orthorhombic TaVO5 (tantalum vanadium oxide) (space group #62) / DD-r2SCANH with spin-orbit coupling / calculated band gap: 4.4 eV
zincblende indium(III) phosphide / r2SCANh / calculated band gap: 1.5 eV [measured: band gap 1.35 eV (cubic (-43m))]
LiZrGe (space group P4/nmm) / r2SCAN+D4 / calculated band gap: 0.0 eV
orthorhombic PdS2 (space group Pbca) / QSGW / calculated band gap: 1.0 eV [measured: band gap 0.7 eV]